First-principles data

According to DFT-PBE, substitutional Zn on the Si site in Pd2GeSi in Pmc21, no. 26 (1/8 substitution) has a lattice constant a of 3.462 Å, a lattice constant b of 6.340 Å, a lattice constant c of 5.768 Å, a mean distance from the doped site to its 8 nearest neighbours of 2.711 Å and a change in volume per atom of -0.007 %. According to MACE-MPA-0+D3(BJ) (machine-learned potential), NbP in I41md, no. 109 has a volume of 15 Å³ per atom. At the DFT-PBEsol level, substitutional Zn on the Al site in YGaAl2N4 in P-42m, no. 111 (1/8 substitution) (remark: doubtful: the moment doesn't fit the electron count, so bands are partly filled on this k-mesh) shows a net spin moment of the cell of 0.794 μB and a largest spin moment on one atom of 0.082 μB. At the DFT-PBE level, A15 Mo3Si in Pm-3n, no. 223 shows an energy of formation of -0.3 eV per atom. Experimentally, it has a formation enthalpy of -27.82 kcal/mol (298 K). At the DFT-PBE level, substitutional Ga on the Si site (site 1 of 3) in 6H-SiC in P63mc, no. 186 (Ga doping level: 16.7%) (remark: doubtful) shows a net spin moment of the cell of 0.146 μB and a largest spin moment on one atom of 0.061 μB. According to PET-OMAD-S (machine-learned potential), Hf2ZrCN2 in Imm2, no. 44 has a lowest optical phonon at the zone centre (negative if imaginary) of 135.1 cm⁻¹. According to rigid-ion Morse (force field), Ti3GeO8 in Immm, no. 71 has a volume of 10 Å³ per atom. At the rev-vdW-DF2 level, substitutional Cr on the Mo site (next to 6 S) in MoSSe in P-6m2, no. 187 (-0.75% equibiaxial strain parallel to (0001), Cr doping level 12.5%) (remark: doubtful) shows a theoretical widest gap near the Fermi level of 0.540 eV and a theoretical gap between filled and empty levels of 0.540 eV. Experimentally, MoSSe (P3m1) has an optical gap of 1.78 eV (film, 1 layer, 0 K, photoluminescence of the neutral exciton). At the DFT-PBEsol level, the (11-20) In2Ga2AlP5 surface in R3m, no. 160 (7.9 Å thick layer) shows an ionization potential of 5.4 eV. At the DFT-PBEsol level, CeCu2Ge2 in I4/mmm, no. 139 shows a lattice constant a of 4.104 Å and a lattice constant c of 10.00 Å. Experimentally, it has a = 4.17, c = 10.2 Å (X-ray powder diffraction). At the DFT-PBE level, Ag3Sb in Pmmn (under +2% of biaxial strain in the (010) plane) shows a density of states within about 0.4 eV of the Fermi level of 0.246 states/eV per atom. According to DFT-PBEsol, the (11-20) GaAlN2 surface in P3m1, no. 156 (4.7 Å thick layer) has an electron affinity of 3.9 eV.